Calculated properties

- YCo2Ge2 (space group P4/nmm): PBEsol+DMFT calculated VBM–CBM gap 0.00 eV
- ZnSe (11-20) (space group R3m), t_film = 9.9 Å: HSE γ_surf 0.33 J/m2 [observed: ZnSe (F-43m): surface energy 0.6 J/m² ((110) face, fracture energy, fracture experiments)]
- Ti6Ir7Al16 (space group Fm-3m), Zn atom occupying an Al lattice site (Zn_Al) (13-fold site), 1/16 substitution: SOGGA (remark: doubtful) density of states within about 0.4 eV of the Fermi energy 0.612 states/eV per atom
- SiP, Ge atom occupying a Si lattice site (Ge_Si) in a sheet, 1/32 substitution: GGA-PBEsol EA 4.57 eV
- AcAt3 (space group P63/m): GGA-PBEsol incompressibility 22 GPa
- Co3Sn7 (space group Im-3m), neutral Sn vacancy (4-fold site), 40-atom cell: HSE density of states within about 0.4 eV of the Fermi energy 0.318 states/eV per atom
- ordered SnS1.8Se0.2 (space group P3m1), In atom occupying a Sn lattice site (In_Sn) (site 5 of 5), 1/15 substitution: r2SCAN+D3(BJ) substitutional energy 0.76 eV
- scotlandite (PbSO3): MACE-MPA-0 (machine-learned potential) V/N 15.8 A^3/atom [observed: volume 14.77 Å³/atom (diffraction)]